Simulation summary

Measurements on La3Ga5SnO14 (P321) find a band gap of 4.6 eV (UV-vis absorption edge). langasite-type La3Ga5SnO14 was studied in GW (G₀W₀@r2SCAN), where its computed E_g equals 5.81 eV.
C10H26Co3N4O20P4 in #2 was studied in HSE06, where its computed E_g equals 4.80 eV.
Sr3LaTe4 in Cmmm was studied in r2SCAN+rVV10, where its computed E_g equals 0.00 eV.
BaCaPI in #160 was studied in HSE06, where its computed E_g equals 2.13 eV.
Within GW (G₀W₀@r2SCAN), MgS2O7 in P-1 is found to have a computed E_g of 10.11 eV.
Li4Y3SbSe8 in R-3m was studied in HSE06, where its computed E_g equals 2.13 eV.
When PbSe (phase not stated) is measured, the band gap is 0.26 eV (direct, at L point). Within HSE06, PbSe in #8 is found to have a computed E_g of 1.40 eV.
Within HSE06, Ir6Zn5Si in Immm is found to have a computed E_g of 0.00 eV.
C22H30O4S2Si2 in #2 was studied in HSE06, where its computed E_g equals 3.25 eV.
Li2YMnSe4 in P2/m was studied in HSE06, where its computed E_g equals 0.00 eV.
Within HSE06, C2H6N2S in #2 is found to have a computed E_g of 4.95 eV.
Within r2SCAN, Ba2AgGa4Sn3 in P-4m2 is found to have a computed E_g of 0.00 eV.
SrPd4SnAs2 in P4/mmm was studied in HSE06, where its computed E_g equals 0.00 eV.
Within r2SCAN, Y2Rh4Ga3Al in #115 is found to have a computed E_g of 0.00 eV.
Within HSE06, RbKSnSe2S in #2 is found to have a computed E_g of 2.90 eV.
Within HSE06, CsIrZnH6 in #149 is found to have a computed E_g of 3.80 eV.
Within HSE06, Lu2NCl3 in C2/m is found to have a computed E_g of 3.12 eV.
AgPdPt2O6 in Cmmm was studied in HSE06, where its computed E_g equals 0.00 eV.
Within HSE06, CaSb2F12 in #5 is found to have a computed E_g of 7.25 eV.
Within r2SCAN+rVV10, BiIn3Te4 in #139 is found to have a computed E_g of 0.00 eV.
Hg2NiPoO6 in #148 was studied in HSE06, where its computed E_g equals 0.40 eV.
Within HSE06, KErSnCl6 in P312 (remark: 4f levels left out) is found to have a computed E_g of 4.73 eV.
Within HSE06, C12H16N2O5 in #2 is found to have a computed E_g of 4.44 eV.
Ba4PaRu3O12 in #8 was studied in HSE06, where its computed E_g equals 1.66 eV.